Computed values

compound & space group & case & method & remark & result & experiment \\
\hline
Ag2MgSiTeSe3 & Cm & Cm configuration, 67% heteroatomic pairs & TASK & - & calculated band gap Eg 1.95 eV & - \\
tin(II) oxide & Pmn21 & -1.5% equibiaxial strain in (100), other strain components zero & r²SCAN+D3(BJ) & - & mean nearest-neighbour distance 2.120 Å; smallest first-neighbour distance of oxygen 2.120 Å; maximum distance from O to its first-shell neighbors 2.132 Å & - \\
CdBaCs2As2 & Pccm & - & SevenNet-0 (machine-learned potential) & - & volume per atom 40.1 A^3/atom & - \\
Ti2TeSe & P-6m2 & - & SevenNet-l3i5 (machine-learned potential) & without LO-TO splitting & top zone-centre optical mode 217 cm-1 & - \\
FeK2Se2 & Ibam & - & r²SCAN+rVV10 & doubtful: it includes the strain energy of another functional's geometry & E_form -1.04 eV atom⁻¹ & - \\
Hg3MgS4 & R3m & +1% uniaxial strain parallel to [1-100] & DFT (PBEsol) & - & volume per atom 24.8 A^3/atom & - \\
PtW2Ta & Fm-3m & - & DFT (r2SCAN) & - & volume per atom 16.3 A^3/atom & - \\
Pb5C3Ge2 & P3m1 & - & PET-MAD-S 1.6 (machine-learned potential) & without LO-TO splitting & top zone-centre optical mode 465 cm-1 & - \\
Si5Ge6C & Pm & at 1.5 GPa & PET-OMAD-S (machine-learned potential) & - & volume per atom 19.1 A^3/atom & - \\
Y5NiSe4 & I4/m & - & DFT (PBEsol) & - & bulk modulus 80 GPa & - \\
Cd2AgV & P4/mmm & cell parameters taken from VCuCd2 & PBEsol+DMFT & - & max. long-lived d moment (PM state) 3.657 μ_B; maximum short-time (τ = 0) d-shell moment 3.829 μ_B & - \\
Ni2Mo2W & I4mm & - & DFT (r2SCAN) & - & E_form 0.03 eV atom⁻¹ & - \\
PdZr2Si2 & Immm & - & r²SCAN+rVV10 & doubtful: it includes the strain energy of another functional's geometry & E_form -0.99 eV atom⁻¹ & - \\
strontium zincate & R-3m & +2% equibiaxial strain in (10-10), other strain components zero & vdW-DF2 & - & calculated band gap Eg 1.91 eV & SrZnO2 (Pnma): band gap 3.95 eV (nanostructure, optical absorption edge) \\
Ca4H6BrCl & C2/m & +1.5% uniaxial strain along [010] & B3PW91 & - & calculated band gap Eg 3.04 eV & - \\
MnScSi & Pnma & - & hybrid DFT (HSE06) & doubtful: it includes the strain energy of another functional's geometry & E_form -0.49 eV atom⁻¹ & - \\
AISe & R-3m & - & PET-OMAD-S (machine-learned potential) & - & volume per atom 21.7 A^3/atom & AgInSe2 (I-42d): volume 27.27 Å³/atom (diffraction) \\
Lu2Ge2O5 & P-3m1 & cell parameters taken from Sc2Ge2O5 & r²SCAN+rVV10 & doubtful: the k-mesh, or the interpolation on it, may be too coarse & photon energy at which the absorption coefficient reaches 10 μm⁻¹ 2.555 eV & - \\
Au2PbSiS4 & I222 & - & rSCAN & - & calculated band gap Eg 1.83 eV & - \\
TeO2F2 & P4/mmm & - & r²SCAN+D3(BJ) & - & 50th-percentile optical transition energy 10.92 eV & - \\
ScYLi2Te4 & Cmmm & - & SevenNet-l3i5 (machine-learned potential) & - & volume per atom 27.1 A^3/atom & - \\
AlGeTaO6 & P42nm & - & OFR2 & - & E_form -2.55 eV atom⁻¹ & - \\
Ti3IrPdIn3 & P-6 & - & DFT (r2SCAN) & - & E_form -0.54 eV atom⁻¹ & - \\
BaAgAl6 & P4/mmm & - & SOGGA & - & volume per atom 20.9 A^3/atom & - \\
Ba2RuHgN & P4/mmm & - & SevenNet-0 (machine-learned potential) & - & lowest zone-centre optic mode frequency (negative when imaginary) 30.57 cm-1 & - \\
GaAlIn2Se6 & P1 & +2.25% axial strain along [001] at fixed cross-section & BEEF-vdW & doubtful & harmonic average of the effective mass of holes over crystal directions 0.466 m0 & - \\
rock-salt yttrium monoselenide & - & - & DFT (r2SCAN) & - & ρ 5.836 g/cm^3; mean nearest-neighbour distance 2.880 Å; lattice parameter a 5.760 Å; average Se-site bond length (6 nearest neighbors) 2.880 Å & a = 5.701 Å (powder X-ray diffraction) \\
niobium(IV) sulfide & R-3m & - & DFT (LDA) & - & volume per atom 18.4 A^3/atom & - \\
Ag3CuHf4Ge8 & I-42m & - & DFT (r2SCAN) & - & volume per atom 17.3 A^3/atom & - \\
NiMnSrSi2 & C2 & - & PET-OMat-S (machine-learned potential) & - & bulk modulus 56 GPa & - \\
Gd3Si7 & Cmmm & - & HSEsol & - & magnetization M 2.11 μB per atom & - \\
W2Mo2SeTe7 & P3m1 & -1% uniaxial strain along [1-100] & r²SCAN+rVV10 & - & calculated band gap Eg 0.53 eV & - \\